First-principles data

r²SCAN+SOC run on Nb5Mo (P4/mmm) finished: density of states within about 0.2 eV of the Fermi energy = 1.137 states/eV per atom
r²SCAN run on B19 TiPt (#51), +4.5% uniaxial deformation along [001] finished: unit cell dimension a = 4.510 Å, b = 2.755 Å, c-axis lattice parameter = 5.072 Å, density = 12.81 g/cm³, average distance from each atom to its closest neighbor = 2.707 Å, shortest Ti–X distance (X in the first shell) = 2.707 Å; vs expt.: TiPt (Pmma): a = 4.59 Å (powder, X-ray diffraction, on the paper's own axes)
GGA-PBEsol run on LiSrCuF6 (P312), +2.25% uniaxial strain along [1-100] finished: net magnetic moment μ = 0.22 μB per atom
evGW@r²SCAN run on B1 lead monoselenide finished: computed direct gap Eg,dir = 0.838 eV; vs expt.: smallest direct gap = 0.29 eV (rocksalt, 300 K, direct)
GGA-PBEsol run on tetragonal ordered Sr0.5Ca0.5O (#123), under an applied pressure of 6 GPa finished: cell volume per atom = 14.6 Å³ per atom
LAK run on tetragonal Fe1 Ge2 La1 Mn1 (#119) finished: density of states within about 0.2 eV of the Fermi energy = 0.549 states/eV per atom, DOS spin polarization near EF = -48.26 %, maximum local spin moment = 3.781 μB
r²SCAN run on monoclinic Cs2 Nb1 Rb1 Se3 Te1 (#8) finished: orientationally averaged electronic relative permittivity εr,∞ = 3.971, polarization-averaged long-wavelength refractive index = 1.993
PET-OMAD-S (machine-learned potential) run on rhombohedral La1 P2 Sc1 (#166) finished: cell volume per atom = 22.3 Å³ per atom
rVV10 run on rhombohedral Hf2 Nb1 Se6 (#148) finished: E_f = -1.07 eV atom⁻¹
PET-MAD-S 1.6 (machine-learned potential) run on KGaS2 (I4/mcm) finished: shear modulus (VRH average) = 21.53 GPa, isotropic Young's modulus in the Voigt–Reuss–Hill (VRH) scheme = 52.67 GPa, C11 = 56.25 GPa, C12 = 14.73 GPa, C13 = 10.61 GPa, C33 = 111.7 GPa
r²SCAN run on Zn2SnS2Se (P3m1) (remark: doubtful: the cell is unstable against strain in DFT) finished: incompressibility = 26 GPa
GGA-PBEsol run on cubic Rb1 Se1 Tl1 (#216) finished: ε(0) = 10.9
SevenNet-0 (machine-learned potential) run on L12 TiIr3 (#221), ε_biax = +1% in the (001) plane finished: lowest ω_opt(Γ) (< 0 if imaginary) = 71.26 cm-1
GGA-PBEsol run on rhombohedral Cd1 F6 Pb1 (#148), ε_biax = +3% in the (0001) plane (remark: without LO-TO splitting) finished: top zone-centre optical mode = 524 cm-1
r²SCAN run on trigonal C2 Mn3 Sn2 V1 (#156) finished: density of states within about 0.2 eV of the Fermi energy = 0.420 states/eV per atom, DOS spin polarization near EF = -37.18 %, maximum local spin moment = 3.059 μB
rev-vdW-DF2 run on Rh2ZnGe (Fm-3m) finished: cell volume per atom = 13.7 Å³ per atom